DFT results

Compound	Symmetry	System	Theory	Result	experiment
potassium niobium oxide	Pm$\bar{3}$m, cubic	-	GGA-PBE	formation energy from the elements -2.52 eV atom⁻¹	KNbO3 (orthorhombic perovskite, Amm2): formation enthalpy -1336 kJ/mol (powder, 298 K, oxide melt solution calorimetry with thermochemical cycle)
CsVBr3	P63/mmc	-1.5% biaxial strain in the (0001) plane	GGA-PBEsol	magnetic moment per atom 0.60 μB/atom	-